First-principles data

NiCu2Al6 in No. 164 was studied in rVV10, where its calculated band gap equals 0.00 eV.

ordered VSe0.5S0.5 in No. 187 was studied in PBEsol, where its lattice constant a equals 3.194 Å, its c equals 6.277 Å, its density ρ equals 6.375 g/cm³ and its mean NN distance equals 2.387 Å.

YScN2 in No. 123 (under uniaxial strain of -1.5% in the [100] direction) was studied in PET-OMat-S (machine-learned potential), where its atomic volume equals 13.1 Å³ per atom.

Within PBE+D3(BJ), ordered W0.25Mo0.75S2 in No. 44 (under biaxial strain of -0.5% in the (010) plane) is found to have a longest center-to-vertex distance in the S coordination polyhedron of 2.402 Å and a strain perpendicular to the (010) plane of 0.170 %.

MgCdSn4O6 in P3m1 was studied in PBEsol, where its formation energy equals -1.22 eV per atom.

Within PBE+D3(BJ), ZnSiN2 (zinc silicon nitride) in No. 160 ((0001) in-plane biaxial strain of +1.6%, no out-of-plane cell relaxation) (remark: without LO-TO splitting) is found to have a top zone-centre optical mode of 981 cm^-1.

Bh CoPt was studied in PET-OMat-S (machine-learned potential), where its bulk modulus B equals 208 GPa.

CdZnO2 in P3m1 (-1.5% biaxial strain in the (0001) plane) was studied in PET-OMat-S+D3(BJ) (machine-learned potential), where its atomic volume equals 14.0 Å³ per atom.

ordered Sn0.4Ge0.6S in No. 12 was studied in MACE-MPA-0 (machine-learned potential) (remark: without LO-TO splitting), where its top zone-centre optical mode equals 226 cm^-1.

MgCdZn2O4 in No. 160 was studied in PBE, where its calculated band gap equals 0.53 eV.

Within PBE, ordered Hf0.5Ti0.5O2 in No. 141 (remark: without LO-TO splitting) is found to have a top zone-centre optical mode of 891 cm^-1.

ordered Si0.75Ge0.25O2 in No. 5 was studied in HSE06@PBE, where its calculated band gap equals 6.74 eV.

Experiment gives unstrained NaSbO3 (R-3) a volume of 12.92 Å³/atom (diffraction). ilmenite sodium antimonate in No. 148 (under biaxial strain of +0.5% in the (0001) plane) was studied in LDA, where its atomic volume equals 12.9 Å³ per atom.

Within PET-OMat-S (machine-learned potential), Cs3Ti2CrF12 in No. 38 is found to have an arithmetic mean of the Voigt and Reuss shear moduli of 12.27 GPa and an isotropic Young's modulus in the Voigt–Reuss–Hill (VRH) scheme of 31.24 GPa.

Experimentally, SiC (P63mc) has a volume of 10.34 Å³/atom (diffraction). 2H-SiC in P63mc was studied in Vashishta (force field), where its atomic volume equals 10.2 Å³ per atom.

When Bi4Te3 (R-3m) is measured, the volume is 34.22 Å³/atom (diffraction). pilsenite (Bi4Te3) was studied in rVV10, where its atomic volume equals 36.3 Å³ per atom.

Ti3Co3Ge2Si in P-6 was studied in SevenNet-l3i5 (machine-learned potential), where its formation energy equals -0.70 eV per atom.

Within SevenNet-l3i5 (machine-learned potential), ordered Al1.5In0.5O3 in No. 146 is found to have an elastic stiffness c44 of 94.54 GPa, a Hill-averaged Poisson ratio of 0.277, a v_L (polycrystal) of 8.294 km s⁻¹, a speed of sound (shear waves, polycrystal) of 4.606 km s⁻¹ and a Debye temperature (elastic) of 715.3 K.

Within SevenNet-l3i5 (machine-learned potential), PbTiO2Te in No. 123 is found to have an elastic stiffness c44 of 3.13 GPa and a Hill-averaged Poisson ratio of 0.355.

Experiment gives TiCo2Al (L2_1, Fm-3m) a saturation moment per atom of 0.177 μB. TiCo2Al in No. 123 was studied in PBEsol, where its total magnetic moment per atom equals 0.23 Bohr magnetons per atom.

Within PET-OMat-S (machine-learned potential), rock-salt LaS in Fm-3m (-1% biaxial strain in the (001) plane) is found to have an E(ε) − E(0) of 3.208 meV per atom and a mean in-plane stress (negative in compression) of -2.086 GPa.

BaVSe3 in No. 194 (ferromagnetic (0001) planes stacked antiferromagnetically) was studied in optB88-vdW, where its total magnetic moment per atom equals 0.00 Bohr magnetons per atom.

Mg4MnO5 in No. 139 (under biaxial strain of +1% in the (001) plane) was studied in rigid-ion Morse (force field), where its atomic volume equals 9.9 Å³ per atom.

In experiments on CoSi2 (Fm-3m), the volume is 12.87 Å³/atom (diffraction). fluorite-type cobalt disilicide was studied in GFN1-xTB (tight binding), where its atomic volume equals 13.7 Å³ per atom.